{"formula": "SnAlInO5", "sg": "P2/m", "xc": "r2SCAN+rVV10", "average volume per atom [A^3/atom]": 12.4}
{"formula": "SnGeO4", "sg": "Pbcn", "xc": "r2SCAN+rVV10", "average volume per atom [A^3/atom]": 10.5}
{"formula": "NaMn3CrSe5", "sg": "Ama2", "xc": "HSE06", "average volume per atom [A^3/atom]": 20.4}
{"formula": "InVO4", "sg": "I41/amd", "xc": "r2SCAN", "average volume per atom [A^3/atom]": 12.2, "lab value": "InVO4 (Cmcm): volume 13.53 Å³/atom (diffraction)"}
{"formula": "GeNbO4", "sg": "P-1", "xc": "r2SCAN", "average volume per atom [A^3/atom]": 15.4}
{"formula": "AuGe2O6B", "sg": "C2/c", "xc": "r2SCAN", "average volume per atom [A^3/atom]": 11.9}
{"formula": "Mo5CrTe6", "sg": "Pm", "xc": "r2SCAN+rVV10", "average volume per atom [A^3/atom]": 27.1}
{"formula": "Ag3Ca", "sg": "Cmcm", "xc": "r2SCAN", "average volume per atom [A^3/atom]": 21.5}
{"formula": "Ti2NiPd", "sg": "Pmm2", "xc": "r2SCAN", "average volume per atom [A^3/atom]": 14.5}
{"formula": "HfTi3O5", "sg": "C2/m", "xc": "r2SCAN+U", "average volume per atom [A^3/atom]": 11.7}
{"formula": "Fe4S3", "sg": "P4/nmm", "xc": "r2SCAN+rVV10", "average volume per atom [A^3/atom]": 17.4}
{"formula": "ZnSrS2", "sg": "P2_1/c", "xc": "r2SCAN", "average volume per atom [A^3/atom]": 24.4}
{"formula": "alpha-quartz SiO2", "sg": "P3121", "xc": "r2SCAN+U", "average volume per atom [A^3/atom]": 12.7, "lab value": "volume 12.55 Å³/atom (diffraction)"}